| formula | space group | case | method | remark | result | measured |
|---|---|---|---|---|---|---|
| Al2 Co3 Ge1 | P4/mmm | - | DFT (LDA) | doubtful | volume per atom 11.1 Å³/atom | - |
| Hg3 Mg1 S2 Se2 | R3m | - | DFT-PBEsol | - | density of electronic states g(E) within roughly 0.2 eV on either side of the Fermi level 0.410 states/eV per atom | - |
| Al2 As2 In1 P1 | Imm2 | at p = 0.5 GPa | hybrid DFT (HSE06) | - | calculated lowest direct bandgap 2.399 eV | - |
| WAs$_{2}$ (tungsten diarsenide) | C2/m | (001) biaxial strain, ε = +1% | DFT (r2SCAN) | - | maximum distance from As to its first-shell neighbors 2.987 angstrom; ε$_{zz}$ (z normal to the (001) plane) -0.636 % | - |
| AgN2Te | P-1 | - | r2SCAN+D3(BJ) | - | calculated band gap 0.78 eV | - |
| Cl4 S1 Se3 Y4 | Fmm2 | shear strain of +2.25% between the [100] and [001] directions | vdW-DF3-opt1 | - | calculated lowest direct bandgap 2.320 eV | - |
| TiCuGe | P-62m | - | LAK | - | density of electronic states g(E) within roughly 0.2 eV on either side of the Fermi level 0.773 states/eV per atom | - |
| Bi2Te3-type diindium tritelluride | R$\bar{3}$m | -1.2% axial strain in the [0001] direction | rVV10 | - | volume per atom 32.0 Å³/atom | unstrained In2Te3 (F-43m): volume 35.18 Å³/atom (diffraction) |
| As1 Cl3 F1 Rb1 | P1 | - | TASK | doubtful | effective mass of electrons 5.40 m_e | - |
| Ge1 La2 O9 Ti2 | C2/m | - | HISS | - | calculated band gap 5.16 eV | - |
| LiAuSn | P63/mmc | - | DFT (LDA) | - | density of electronic states g(E) within roughly 0.2 eV on either side of the Fermi level 0.229 states/eV per atom | - |
| Cs2AuAs | Cmcm | - | DFT (r2SCAN) | - | volume per atom 37.0 Å³/atom | - |